DFT results

Crystal, Symmetry, System, Method, Remark, Result, experimental value
zinc germanium dinitride, "Ima2, orthorhombic", -, PBE, -, DOS within ~0.2 eV of EF 0.030 states/eV per atom, -
rutile titanium(IV) oxide, "P4_2/mnm, tetragonal", +2% [001] uniaxial strain, PBEsol, -, average volume per atom 10.4 Å^3/atom, unstrained TiO2 (P42/mnm): volume = 10.39 Å³/atom (diffraction)
ZrOSe, "F-43m, cubic", -, LDA, -, calculated direct band gap 1.288 eV, -
Al4Sb3N, "P-43m, cubic", lattice fixed to that of Ga4Sb3N, r2SCAN, without LO-TO splitting, highest phonon wavenumber at q = 0 (without LO–TO splitting) 457 cm-1, -